[r2SCAN+rVV10] Zn6HgS6Se (space group No. 160): V/N = 21 A^3/atom
[r2SCAN+rVV10] L12 TiPd3: V/N = 15 A^3/atom; vs experiment: volume = 13.94 Å³/atom (diffraction)
[LDA] SrNbIr2Al (space group No. 119): V/N = 19 A^3/atom
[N12] ordered Sn0.5Ge0.4Si0.1 (space group No. 44): V/N = 28 A^3/atom